FeIr5 (Cmmm), +2.4% uniaxial strain along [100], other dimensions held
functional: TPSS
net magnetization: 0.00 μ_B/atom

Heusler MnCo₂Si (No. 225), -0.5% biaxial strain in the (001) plane
functional: LDA
net magnetization: 1.25 μ_B/atom
experiment: unstrained MnCo2Si (Fm-3m): saturation moment per atom 1.225 μB

Ta₂Ti₂CN₃ (No. 156), on the lattice of Ta2W2CN3
functional: PBEsol+SOC
net magnetization: 0.15 μ_B/atom

LiPd2Ni9 (P-3m1), on the lattice of LiPd2Cu9
functional: r2SCAN+rVV10
net magnetization: 0.60 μ_B/atom

Sc₂Mn₂Ni₃Ru (No. 69)
functional: PBEsol
net magnetization: 1.05 μ_B/atom

TiAg (Pmma), +1.2% biaxial strain in the (010) plane
functional: HSE03
net magnetization: 0.74 μ_B/atom

Rb₂TaMnF₆ (No. 225)
functional: SCAN
remark: doubtful: a reported test of magnetic order or of stability may not show what is said of it
net magnetization: 0.20 μ_B/atom

TcNiPdSe₆ (No. 149)
functional: HSE06
net magnetization: 0.28 μ_B/atom

TiIrCoAl (No. 216)
functional: PBEsol+SOC
net magnetization: 0.25 μ_B/atom

ZnCrF6 (R-3), -2.4% uniaxial strain along [0001]
functional: r2SCAN
net magnetization: 0.25 μ_B/atom

Mn2Sn (I4/mmm)
functional: PBEsol+SOC
net magnetization: 1.38 μ_B/atom
experiment: Mn2Sn (P63/mmc): saturation moment per atom 0.9 μB

HgMn3STe3 (Amm2), on the lattice of HgZn3STe3
functional: HSE06
net magnetization: 1.87 μ_B/atom